orthorhombic Cr<sub>2</sub>Te<sub>2</sub>BrI (Pmm2, No. 25), spins alternating (010) planes by HSE06 -> largest single-site spin moment (m<sub>max</sub>) 3.274 Bohr magnetons
tetragonal KV<sub>2</sub>S<sub>2</sub>O (P4/mmm, No. 123), +0.8% biaxial strain in the (001) plane by HSE03 -> largest single-site spin moment (m<sub>max</sub>) 1.769 Bohr magnetons
trigonal RbIrSbO<sub>6</sub> (P312, No. 149), +3.6% shear strain between [11-20] and [0001] by r2SCAN -> largest single-site spin moment (m<sub>max</sub>) 1.519 Bohr magnetons, E<sub>strain</sub> 0.943 meV per atom, shear stress τ 0.470 GPa
MoPO5 (C2/c), at 2 GPa by r2SCAN -> largest single-site spin moment (m<sub>max</sub>) 0.946 Bohr magnetons
HoBi2O4Cl (P4/mmm) by LDA+U+SOC -> largest single-site spin moment (m<sub>max</sub>) 3.793 Bohr magnetons, maximum absolute m<sub>orb</sub> over all atomic sites 5.029 Bohr magnetons
α-TeVO<sub>4</sub>, +1% biaxial strain in the (100) plane by r2SCAN -> largest single-site spin moment (m<sub>max</sub>) 1.039 Bohr magnetons, E<sub>strain</sub> 1.283 meV per atom, average in-plane normal stress (+ tensile, − compressive) 1.919 GPa
calcite-type NiCO<sub>3</sub>, -1% uniaxial strain along [1-100] by r2SCAN (remark: not the ground state) -> largest single-site spin moment (m<sub>max</sub>) 1.703 Bohr magnetons, E<sub>strain</sub> 0.768 meV per atom, applied uniaxial stress (σ > 0 for tension) -2.519 GPa; vs lab value: NiCO3 (R-3c): ordered moment = 1.9 μB (for Ni, at 4.5 K, by neutron diffraction, on a powder)
tetragonal CaMnSb<sub>2</sub> (P4/nmm, No. 129) by TASK -> largest single-site spin moment (m<sub>max</sub>) 4.308 Bohr magnetons
rhombohedral CsOsF<sub>6</sub> (R-3m, No. 166), +0.5% uniaxial strain along [1-100] by PBEsol -> largest single-site spin moment (m<sub>max</sub>) 2.074 Bohr magnetons
CdV2O4 (Cmcm) by HSE06 (remark: not the ground state; doubtful: it relaxed to a cell whose proportions differ from the given one's by over 8%) -> largest single-site spin moment (m<sub>max</sub>) 1.645 Bohr magnetons; vs lab value: CdV2O4 (I41/amd): ordered moment = 1.19 μB (powder, for V)
cubic CsMnC<sub>3</sub>N<sub>3</sub> (Fm-3m, No. 225), -0.75% uniaxial strain along [111] by HSE06 -> largest single-site spin moment (m<sub>max</sub>) 1.800 Bohr magnetons
trigonal BaFeSbO<sub>6</sub> (P312, No. 149), on the lattice of BaRuSbO6 by HSE06 -> largest single-site spin moment (m<sub>max</sub>) 3.005 Bohr magnetons, median energy of optical transitions 5.800 eV
trigonal Ba<sub>3</sub>FeSn<sub>2</sub>O<sub>9</sub> (P-3m1, No. 164), -1.6% uniaxial strain along [11-20] by HSE06 -> largest single-site spin moment (m<sub>max</sub>) 3.773 Bohr magnetons
rhombohedral SrOsF<sub>6</sub> (R-3, No. 148), on the lattice of BaOsF6 by PBEsol -> largest single-site spin moment (m<sub>max</sub>) 1.152 Bohr magnetons
RbUF6 (R-3) by r2SCAN -> largest single-site spin moment (m<sub>max</sub>) 0.874 Bohr magnetons
orthorhombic Mg<sub>2</sub>NiO<sub>3</sub> (Immm, No. 71) by LDA -> largest single-site spin moment (m<sub>max</sub>) 1.357 Bohr magnetons
tetragonal Sr<sub>2</sub>HfNiO<sub>6</sub> (P4/mmm, No. 123), -2.25% biaxial strain in the (110) plane, other dimensions held by HSE06 -> largest single-site spin moment (m<sub>max</sub>) 0.889 Bohr magnetons
Rb5RhSeO2 (P4/mmm) by r2SCAN+SOC -> largest single-site spin moment (m<sub>max</sub>) 1.396 Bohr magnetons, maximum absolute m<sub>orb</sub> over all atomic sites 0.020 Bohr magnetons
Cr2Se2ClI (Pmm2), +1% biaxial strain in the (001) plane by r2SCAN -> largest single-site spin moment (m<sub>max</sub>) 3.166 Bohr magnetons
cubic C<sub>4</sub>H<sub>12</sub>Br<sub>4</sub>FeP (F-43m, No. 216), +2% biaxial strain in the (001) plane by TASK -> largest single-site spin moment (m<sub>max</sub>) 3.994 Bohr magnetons
rhombohedral CoLa2O12PbSrTe2 (R3) by r2SCAN (remark: doubtful: two programs disagree under PBEsol) -> largest single-site spin moment (m<sub>max</sub>) 2.635 Bohr magnetons
BaSrFe2O6 (P4/mmm), spins up-up-down by PBEsol -> largest single-site spin moment (m<sub>max</sub>) 2.835 Bohr magnetons, near-Fermi-level density of states (DOS, window half-width ≈ 0.4 eV) 0.311 states/eV per atom, spin polarization near the Fermi level -9.86 %
Rh2O3(II)-type Fe<sub>2</sub>O<sub>3</sub> by r2SCAN -> largest single-site spin moment (m<sub>max</sub>) 4.177 Bohr magnetons; vs lab value: Fe2O3 (α, corundum, R-3c): ordered moment = 5 μB (for Fe, approximate, neutron diffraction)
Rb2LiNiF6 (Fm-3m), spins ferromagnetic by PBEsol -> largest single-site spin moment (m<sub>max</sub>) 0.791 Bohr magnetons